Simulation summary

With SCAN, we obtain for NaHMn2O5 [Cm] (remark: not the ground state) a density of states N(E) averaged over approximately E_F ± 0.2 eV of 0.226 states/eV per atom, a spin polarization near E_F of 48.53 % and a maximum local spin moment of 2.922 μB.

With MACE-MPA-0 (machine-learned potential), we obtain for trigonal InAlPSb [P3m1, #156] a bulk modulus B of 58 GPa.

Calculations on tetragonal Zn4SnSiO8 [I-4, #82] (-1.5% biaxial strain in the (110) plane, other dimensions held) with rigid-ion Morse (force field) (remark: without LO-TO splitting) yield a highest-frequency Γ mode without LO–TO splitting of 872 1/cm.

When AgIn2 (I4/mcm) at ambient pressure is measured, the volume is 22.17 Å³/atom (diffraction). With PBE, we obtain for tetragonal AgIn2 [I4/mmm, #139] (at 0.5 GPa) an atomic volume of 22.9 A^3/atom.